When Zr3Al (Pm-3m) is measured, the volume is 21.18 Å³/atom (diffraction).
Task: estimate the PBE result for L12 Zr3Al.
Answer: volume 21 Å³ per atom